At the DFT (r2SCAN) level, Pt6AuAs (space group Fm-3m, No. 225) (remark: without LO-TO splitting) shows a highest optical phonon frequency at Γ of 187 cm-1.
According to r2SCAN+rVV10, TiMo3Se2Te6 (space group P3m1) (+2% uniaxial strain along [1-100], other dimensions held) (remark: without LO-TO splitting) has a highest optical phonon frequency at Γ of 319 cm-1.
At the r2SCAN+D3(BJ) level, CaSrMgMoO6 (space group F-43m, No. 216) (remark: without LO-TO splitting) shows a highest optical phonon frequency at Γ of 877 cm-1.
According to DFT (r2SCAN), HfYB4 (space group Pmmm, No. 47) (remark: without LO-TO splitting) has a highest optical phonon frequency at Γ of 805 cm-1.
At the PET-OMat-S (machine-learned potential) level, Cs2HfCl6 (space group Fm-3m) (remark: without LO-TO splitting) shows a highest optical phonon frequency at Γ of 315 cm-1.
At the r2SCAN+D4 level, Cs2LiAlCl6 (space group Fm-3m, No. 225) (pressurized to 0.5 GPa) (remark: without LO-TO splitting) shows a highest optical phonon frequency at Γ of 336 cm-1.
According to r2SCAN+rVV10, PbSiC3 (space group R-3m, No. 166) (remark: without LO-TO splitting) has a highest optical phonon frequency at Γ of 1550 cm-1.
According to vdW-DF-C09, LiSnSb (space group P3m1, No. 156) (remark: doubtful: it relaxed to a cell whose proportions differ from the given one's by over 8%; without LO-TO splitting) has a highest optical phonon frequency at Γ of 221 cm-1.
At the hybrid DFT (HSE06) level, Ca2Cu2Sn (space group Cmmm, No. 65) (remark: without LO-TO splitting) shows a highest optical phonon frequency at Γ of 185 cm-1.
At the Stillinger-Weber (force field) level, ordered CdS0.8Te0.2 (space group I-4, No. 82) (remark: without LO-TO splitting) shows a highest optical phonon frequency at Γ of 372 cm-1.
According to PET-OMat-S (machine-learned potential), In2AlAs3 (space group C2221) (remark: without LO-TO splitting) has a highest optical phonon frequency at Γ of 330 cm-1.
At the DFT-LDA level, ordered Mg0.25Cd0.25Hg0.5Se (space group I-42m, No. 121) (+1.6% [100] uniaxial strain) (remark: without LO-TO splitting) shows a highest optical phonon frequency at Γ of 289 cm-1.
At the DFT (r2SCAN) level, theta-TaN (remark: without LO-TO splitting) shows a highest optical phonon frequency at Γ of 548 cm-1.
At the DFT (PBEsol) level, half-Heusler LuNiSb (space group F-43m) (at 12 GPa) (remark: without LO-TO splitting) shows a highest optical phonon frequency at Γ of 233 cm-1.
According to SevenNet-l3i5 (machine-learned potential), TiWAl (space group I4mm, No. 107) (remark: doubtful: it relaxed to a cell whose proportions differ from the given one's by over 8%; without LO-TO splitting) has a highest optical phonon frequency at Γ of 302 cm-1.
According to DFT (r2SCAN), MnCoZn4 (space group P4/mmm, No. 123) (-2% [100] uniaxial strain) (remark: doubtful; without LO-TO splitting) has a highest optical phonon frequency at Γ of 241 cm-1.
At the PET-MAD-S 1.6+D3(BJ) (machine-learned potential) level, beta-HgS (space group F-43m) (+0.5% uniaxial strain along [001]) (remark: without LO-TO splitting) shows a highest optical phonon frequency at Γ of 159 cm-1. In experiments on HgS (F-43m), the highest zone-centre phonon is 177 cm⁻¹ (film, optical spectra).
According to SevenNet-l3i5 (machine-learned potential), ScCoC2 (space group Amm2) (remark: without LO-TO splitting) has a highest optical phonon frequency at Γ of 1326 cm-1.
According to hybrid DFT (HSE06), V3Mo5 (space group P4/mmm, No. 123) (remark: without LO-TO splitting) has a highest optical phonon frequency at Γ of 323 cm-1.
According to DFT (r2SCAN), Mg2Zn5STe6 (space group R3m, No. 160) (remark: without LO-TO splitting) has a highest optical phonon frequency at Γ of 372 cm-1.
According to DFT (r2SCAN), HfTa2WO10 (space group P4mm, No. 99) (sheared by +5.4% between the [110] and [001] axes) (remark: without LO-TO splitting) has a highest optical phonon frequency at Γ of 1035 cm-1.
According to PET-OMat-S+D3(BJ) (machine-learned potential), OsPSb (space group Pmn21, No. 31) (remark: without LO-TO splitting) has a highest optical phonon frequency at Γ of 472 cm-1.
According to rVV10, Bi2Se5 (space group C2/m, No. 12) (remark: without LO-TO splitting) has a highest optical phonon frequency at Γ of 188 cm-1.
At the SevenNet-0 (machine-learned potential) level, TaTiMo2 (space group C2/m, No. 12) (remark: without LO-TO splitting) shows a highest optical phonon frequency at Γ of 202 cm-1.
At the MACE-MPA-0 (machine-learned potential) level, BaCuZn2Ga (space group Imm2, No. 44) (remark: without LO-TO splitting) shows a highest optical phonon frequency at Γ of 172 cm-1.
At the DFT (PBEsol) level, ordered Mg0.5Zn0.5GeAs2 (space group I-4, No. 82) (remark: without LO-TO splitting) shows a highest optical phonon frequency at Γ of 305 cm-1.
At the SevenNet-l3i5 (machine-learned potential) level, ZnLuNO (space group Pmma, No. 51) (remark: without LO-TO splitting) shows a highest optical phonon frequency at Γ of 510 cm-1.
At the DFT (r2SCAN) level, AlBP2 (space group R3m, No. 160) (pressurized to 8 GPa) (remark: without LO-TO splitting) shows a highest optical phonon frequency at Γ of 750 cm-1.
According to DFT (r2SCAN), GaBr2I (space group P63/mmc, No. 194) (remark: without LO-TO splitting) has a highest optical phonon frequency at Γ of 198 cm-1.
At the PBEsol+D3(BJ) level, Na2CdCl4 (space group Cmmm, No. 65) (cell parameters taken from Na2CdBr4) (remark: without LO-TO splitting) shows a highest optical phonon frequency at Γ of 209 cm-1.
According to PET-OMAD-S (machine-learned potential), eta-AuSn4 (space group Ccce, No. 68) (remark: without LO-TO splitting) has a highest optical phonon frequency at Γ of 139 cm-1.
At the DFT (PBEsol) level, NaSbSe2 (space group R-3m, No. 166) (remark: without LO-TO splitting) shows a highest optical phonon frequency at Γ of 190 cm-1.